Computed values

* Ga2SSe (#187): PBE+D3(BJ) a-axis lattice constant 3.682 angstrom, c-axis lattice parameter 15.61 angstrom, crystal density 4.538 g/cc, average nearest-neighbor distance 2.407 angstrom
* KLaO2 (potassium lanthanum oxide) (#166): PET-OMat-S (machine-learned potential) volume per atom 19 Å³/atom; vs measured: volume 18.49 Å³/atom (diffraction)
* MgSeSnTe (#187), under an applied pressure of 1 GPa: r2SCAN DOS near EF (about ±0.2 eV) 0.511 states/eV per atom
* MnFeIn4O8 (manganese iron indium oxide) (#216): AM05 (remark: not the ground state) magnetic moment per atom 0.7 μB/atom
* BaBiHfNaO6 (#216), ε = -2.25% along [110], all other strain components zero: PBE (remark: doubtful) hole effective mass (harmonic mean over directions) 1.526 m0
* Nb6CoZn6 (R-3m): PBE magnetic moment per atom 0.1 μB/atom
* W2MoSi6 (C222), at 16 GPa: PBEsol maximum first-shell Mo–neighbour separation r_max 2.617 angstrom, ΔV/V -5.903 %
* Co3GeSi2Ti3 (#174): MACE-MPA-0 (machine-learned potential) volume per atom 13 Å³/atom